DFT results

Calculations on ZrSe (space group Cmcm) with rev-vdW-DF2 yield an average volume per atom of 20 A^3/atom.
Calculations on Ag2GeS2Te (space group Imm2) (on the lattice of Ag2SnS2Te) with hybrid DFT (HSE06) yield a calculated Eg (direct) of 0.811 eV.
With DFT (r2SCAN), we obtain for P2Se5 (space group Fdd2) (remark: doubtful) a hole conductivity effective mass (directional harmonic mean) of 1.771 m_e.
With SevenNet-l3i5 (machine-learned potential), we obtain for Sc2YAlN4 (space group P3m1) an average volume per atom of 14 A^3/atom.
Calculations on MgCdTe2 (space group P-4m2) (at 1 GPa) with TASK yield a calculated Eg (direct) of 2.989 eV.
With PET-OMat-S (machine-learned potential), we obtain for TiNi2Si (space group P63/mmc) a formation energy from the elements of -0.7 eV per atom.
Calculations on RbPtO6I (space group P312) (-1.6% biaxial strain in the (11-20) plane) with DFT (PBEsol) yield a static dielectric constant ε0 of 7.
Calculations on Cd2Al2O5 (space group Ima2) with r2SCAN+D3(BJ) yield a calculated Eg (direct) of 1.665 eV.
With r2SCAN+D3(BJ), we obtain for Al4Se3S3 (space group Cm) a calculated Eg (direct) of 2.009 eV.
Calculations on InGaB4N6 (space group Cm) with PET-OMat-S (machine-learned potential) (remark: without LO-TO splitting) yield a highest phonon wavenumber at q = 0 (without LO–TO splitting) of 1286 cm⁻¹.
With hybrid DFT (HSE06), we obtain for V2Os (space group P-3m1) (on the lattice of Nb2Os) (remark: without LO-TO splitting) a highest phonon wavenumber at q = 0 (without LO–TO splitting) of 235 cm⁻¹.
Calculations on AuCu4Pd (space group F-43m) with PET-OMat-S (machine-learned potential) yield a lowest optical phonon frequency at Γ (imaginary shown as negative) of 49.94 cm⁻¹.
Calculations on Zr3Ti2Zn (space group P4/mmm) with LDA (VWN) yield an average DOS within approximately ±0.2 eV of the Fermi level of 1.461 states/eV per atom.
With DFT (PBEsol), we obtain for RbOsF6 (space group R-3m) a calculated band gap of 1.2 eV.
With DD-r2SCANH, we obtain for Tl2NaIrF6 (space group Fm-3m) a calculated Eg (direct) of 5.559 eV.
Calculations on Mg2PtZn3 (space group R-3m) with DFT (r2SCAN) yield an average volume per atom of 16 A^3/atom.
Calculations on Ni5AlAs (space group P4/mmm) with optB86b-vdW yield a formation energy from the elements of -0.4 eV per atom.
With vdW-DF-cx, we obtain for BaYAg2 (space group P4/mmm) a calculated band gap of 0.0 eV.
Calculations on magnesium oxide (space group Fm-3m) (+3.6% biaxial strain in the (110) plane) with rigid-ion Morse (force field) yield an average volume per atom of 10 A^3/atom. Experiment gives unstrained MgO (Fm-3m) a volume of 9.35 Å³/atom (300 K, diffraction).
Calculations on CdGaAsSe (space group R3m) with DFT (r2SCAN) (remark: without LO-TO splitting) yield a highest phonon wavenumber at q = 0 (without LO–TO splitting) of 245 cm⁻¹.
Calculations on MgSnO3 (space group Imma) with DFT (r2SCAN) yield a formation energy from the elements of -2.2 eV per atom.
Calculations on Pb2Hg4Se3S3 (space group P1) with HISS+SOC (remark: doubtful: it relaxed to a cell whose proportions differ from the given one's by over 8%) yield a calculated band gap of 2.2 eV.
With HSE06+D3(BJ), we obtain for vanadium disulfide (space group R-3m) (-0.8% biaxial strain in the (0001) plane) (remark: without LO-TO splitting) a highest phonon wavenumber at q = 0 (without LO–TO splitting) of 476 cm⁻¹. In the lab, unstrained VS2 (P-3m1) shows a highest zone-centre phonon of 390 cm⁻¹ (powder, 5 K, far-infrared absorption in a CsI pellet).
With optB86b-vdW, we obtain for ScB3N4 (space group P-4m2) an average DOS within approximately ±0.2 eV of the Fermi level of 0.103 states/eV per atom.